Benchmark for Co2FeGa (Fm-3m)

Lattice constant a: measured: 5.737 Å; 5.741 Å (polycrystal, 295 K, powder X-ray diffraction); 5.751 Å (powder X-ray diffraction) | calculated: DFT-PBE 5.72 Å; rVV10 5.746 Å; r2SCANh 5.677 Å; B3LYP 5.757 Å; PBE0 5.735 Å; DFT-HSE06 5.786 Å; revPBE+D3 5.648 Å; DFT (LDA) 5.571 Å; revPBE 5.757 Å; DFT-r2SCAN 5.671 Å; OFR2 5.644 Å; BLYP 5.806 Å; HSE06+D3 5.661 Å; DFT-PBEsol 5.636 Å
Formation energy: measured: -103 kJ/mol, or -0.267 eV per atom (formation enthalpy, give or take 0.027, at 298 K, by direct synthesis calorimetry); -103.2 kJ/mol, or -0.2674 eV/atom (formation enthalpy, powder, 298 K, high-temperature direct synthesis calorimetry) | calculated: vdW-DF2 -0.105 eV/atom; DFT-PBEsol -0.24 eV/atom; PET-OMATPES (a learned potential that was trained on r2SCAN), at its own relaxed structure and not DFT's -0.276 eV/atom; r2SCAN+D4 -0.268 eV/atom; PBE0 -0.259 eV/atom; MACE-MPA-0 (a learned potential that was trained on PBE), at its own relaxed structure and not DFT's -0.234 eV/atom; BLYP -0.137 eV/atom; DFT-HSE06 -0.321 eV/atom; revPBE -0.219 eV/atom; DFT-r2SCAN -0.252 eV/atom; TPSS -0.288 eV/atom; vdW-DF3-opt2 -0.21 eV/atom; DFT (LDA) -0.238 eV/atom; DFT-PBE -0.223 eV/atom
Band gap: measured: 0 eV (metallic, no gap) | calculated: PBEsol+DMFT 0.00 eV; DFT-r2SCAN 0.00 eV; DFT-HSE06 0.00 eV; r2SCAN+rVV10 0.00 eV; DFT-PBEsol 0.00 eV; revTPSS 0.00 eV; mBEEF 0.00 eV; PBEsol+SOC 0.00 eV; SCAN+rVV10 0.00 eV; TPSS 0.00 eV; DFT (LDA) 0.00 eV; DFT-PBE 0.00 eV; SOGGA 0.00 eV; MGGAC 0.00 eV
Volume: measured: 11.80 Å³/atom (diffraction) | calculated: DFT-r2SCAN 11.4 Å³/atom; MS2 11.31 Å³/atom; r2SCAN+rVV10 11.29 Å³/atom; SOGGA 11.09 Å³/atom; DFT-PBE 11.69 Å³/atom; PBE0 11.79 Å³/atom; DFT (LDA) 10.8 Å³/atom; rVV10 11.86 Å³/atom; DFT-PBEsol 11.19 Å³/atom; DFT-HSE06 12.11 Å³/atom; r2SCAN+D3 11.25 Å³/atom; r2SCAN0 12.58 Å³/atom; revPBE 11.92 Å³/atom; SevenNet-0 (machine-learned potential) 11.72 Å³/atom
Resistivity at 300 K: measured: 20 μΩ cm (polycrystal, 295 K, DC four-terminal) | calculated: DFT-PBEsol 6.1 μΩ cm; phonons alone in PBEsol, with the spins held in order, at 300 K 6.09 μΩ cm
Net moment: measured: 1.29 μB (saturation moment per atom, at 4.2 or 5 K); 1.292 μB (saturation moment per atom); 1.26 μB (saturation moment per atom) | calculated: DFT-HSE06 1.385 μB/atom; r2SCAN+SOC 1.288 μB/atom; DFT-PBEsol 1.248 μB/atom; revTPSS 1.252 μB/atom; DFT-r2SCAN 1.29 μB/atom; DFT (LDA) 1.218 μB/atom; r2SCAN+D3 1.285 μB/atom; optB88-vdW 1.252 μB/atom; PBE0 1.39 μB/atom; SOGGA 1.247 μB/atom; rSCAN 1.289 μB/atom; DFT-PBE 1.255 μB/atom; PBEsol+SOC 1.248 μB/atom; MS2 1.25 μB/atom